DFT results

When trigonal Sn11C (#156) is calculated with MACE-MPA-0 (machine-learned potential), the average volume per atom is 32.7 A^3/atom.
We ran DFT-r2SCAN on trigonal RbCdYCl6 (#149) and found that its average volume per atom is 32.9 A^3/atom.
We ran vdW-DF-cx on rhombohedral ZnIn2TiO6 (#146) (uniaxially strained by -4.5% along [0001]) and found that its average volume per atom is 11.3 A^3/atom.
When MgScTi2N (P4/mmm) is calculated with DFT-r2SCAN, the average volume per atom is 15.7 A^3/atom.
We ran CHGNet 0.3.0 (machine-learned potential) on B1 HfN (uniaxially strained by +0.8% along [111]) and found that its average volume per atom is 11.7 A^3/atom. In experiments on unstrained HfN (Fm-3m), the volume is 11.53 Å³/atom (diffraction).
When triclinic Au4S4I3Br (#1) is calculated with PET-MAD-S 1.6+D3(BJ) (machine-learned potential), the average volume per atom is 27.9 A^3/atom.
We ran vdW-DF3-opt2 on triclinic PtSe2I6 (#2) and found that its average volume per atom is 35.5 A^3/atom.
We ran DFT-HSE06 on trigonal BaCo2F6 (#162) and found that its average volume per atom is 15.8 A^3/atom.